Computed values

RhCdBi (space group F-43m)
functional: r²SCAN+rVV10
density: 10.62 g/cm³
cohesive energy: 3.36 eV/atom
states at Fermi level: 0.53 per eV per atom

CsInSb4 (space group I-4m2)
functional: r2SCAN
volume: 37.4 Å³ per atom

Cs2Hf3O6(O2) (space group P21/m)
functional: r²SCAN0
volume: 18.3 Å³ per atom

V2Mo3O14 (space group Pna2_1)
functional: r²SCAN+U
volume: 14.2 Å³ per atom

TiNbO3N (space group P1)
functional: r2SCAN
net magnetic moment: 0.00 μB per atom

perovskite-type LaRh3B
functional: LDA
formation energy: -0.67 eV per atom

YScZr2N4 (space group R-3m), spin-orbit: if heavy
functional: r²SCAN with the coupling to phonons
Sommerfeld coefficient γ in r2SCAN, with any correction for spin-orbit coupling: 6.49 mJ/(mol K²)

Zn2SiO4 (space group I-42d), temperature: 300
functional: Boltzmann equation in PET-MAD, on a structure that the potential relaxed and DFT didn't
share of the lattice thermal conductivity that is tunnelling between modes at 300 K by the Boltzmann equation in a learned potential: 2.37 %
share of the heat-carrying phonons' scattering that is by four-phonon collisions at 300 K by the Boltzmann equation in a learned potential: 7.9 %
free path beyond which half of the heat is carried at 300 K by the Boltzmann equation in a learned potential: 68.3 nm
lattice thermal conductivity along a at 300 K by the Boltzmann equation in a learned potential: 10.74 W/(m K)
lattice thermal conductivity along b at 300 K by the Boltzmann equation in a learned potential: 10.74 W/(m K)
lattice thermal conductivity along c at 300 K by the Boltzmann equation in a learned potential: 11.43 W/(m K)

CrVON (space group Pmm2)
functional: r2SCAN
largest atomic moment: 2.46 μB
magnetisation: 0.00 T
lead of parallel spins over the best other order: -308 meV per magnetic atom

YSc4O (space group Cmcm)
functional: r²SCAN+rVV10
bulk modulus: 69 GPa

(SF3)(BF4) (space group P23)
functional: r²SCAN+rVV10
volume: 14.6 Å³ per atom
observed: (SF3)(BF4) (Pnma): volume 13.77 Å³/atom (diffraction)

BeAl2O4 (space group Pnma)
functional: HSE06
net magnetic moment: 0.00 μB per atom

Ba2LaAs2Cl (space group P-3m1), (0001) face
functional: PBEsol
surface energy: 0.33 J/m²

NiSiTeO6 (space group P312), (0001) face
functional: r²SCAN+U
remark: may be polar
surface energy: 2.25 J/m²

MgNiO2 (space group P4/mmm), temperature: 300
functional: r²SCAN+U
remark: without scattering by spins
lattice thermal conductivity in its best direction at 300 K by the Boltzmann equation in r2SCAN+U: 46.80 W/(m K)
mean lattice thermal conductivity with one isotope of each element at 300 K by the Boltzmann equation in r2SCAN+U: 48.05 W/(m K)
lattice thermal conductivity along a at 300 K by the Boltzmann equation in r2SCAN+U: 46.80 W/(m K)
lattice thermal conductivity along b at 300 K by the Boltzmann equation in r2SCAN+U: 46.80 W/(m K)
lattice thermal conductivity along c at 300 K by the Boltzmann equation in r2SCAN+U: 42.66 W/(m K)

LiCa3Ni8O16 (space group Pm), (10-1) face
functional: r2SCAN
surface energy: 1.25 J/m²

chalcopyrite-type NaPN2
functional: r²SCAN+rVV10
bulk modulus: 145 GPa

Al4GeSiTe2 (space group P3m1)
functional: HSE06 with independent particles
electronic permittivity by independent particles on HSE06's bands: 9.54
absorption coefficient at 248 nm on HSE06's bands: 159.50 per μm

MgBe4Se4S (space group R3m)
functional: r²SCAN+rVV10
shear modulus: 41 GPa
Young's modulus: 104 GPa

ZrN (space group P-3m1)
functional: r²SCAN+rVV10
bulk modulus: 264 GPa
observed: ZrN (Fm-3m): bulk modulus 248 GPa

Y4ZrIr2Si (space group I4/mcm)
functional: PBEsol
shear modulus: 33 GPa
Young's modulus: 88 GPa

orthorhombic NdBO3
functional: r2SCAN
highest vibration at Γ, without the longitudinal shift: 1405 cm⁻¹
frequency of the strongest Raman line above 50 cm⁻¹: 190 cm⁻¹
scattering efficiency of the strongest Raman line above 50 cm⁻¹: 40.7 10⁻⁹ per cm and steradian
share of the strongest Raman line in the spectrum's area: 15 %
scattering efficiency of all the Raman lines above 50 cm⁻¹, longitudinal ones aside: 279.3 10⁻⁹ per cm and steradian

Cu2BC4NI2 (space group C2)
functional: HSE06
computed band gap: 0.16 eV

Na2CuOsO6 (space group I4/m)
functional: r²SCAN+U
volume: 11.2 Å³ per atom

Mg6B2N (space group P-3m1), spin-orbit: if heavy
functional: r²SCAN with the coupling to phonons
Sommerfeld coefficient γ in r2SCAN, with any correction for spin-orbit coupling: 6.04 mJ/(mol K²)

Ca2GaAlO5 (space group Ima2), (310) face
functional: r2SCAN
remark: may be polar
surface energy: 1.54 J/m²

CdZnSb2 (space group P2_12_12_1), temperature: 300, bands: hse06, carriers: electrons, doping: 19
functional: strained cells' levels (r²SCAN, without spin-orbit coupling)
electrons' deformation potential: 2.0 eV

HgTaSeS (space group Pc)
functional: r²SCAN+rVV10
volume: 22.8 Å³ per atom

Zn2Pt2SnO8 (space group Pm)
functional: r2SCAN
density: 8.70 g/cm³
energy above competing phases: 28 meV/atom
cohesive energy: 4.31 eV/atom

NaAgSb2 (space group Pna2_1), temperature: 900, bands: hse06, carriers: electrons, doping: 19
functional: strained cells' levels (r²SCAN, without spin-orbit coupling)
electrons' deformation potential: 1.8 eV

Mn6TeO12 (space group R-3)
functional: r2SCAN
formation energy: -1.84 eV per atom

CdBe2Te3 (space group Cmc2_1)
functional: HSE06
computed band gap: 2.69 eV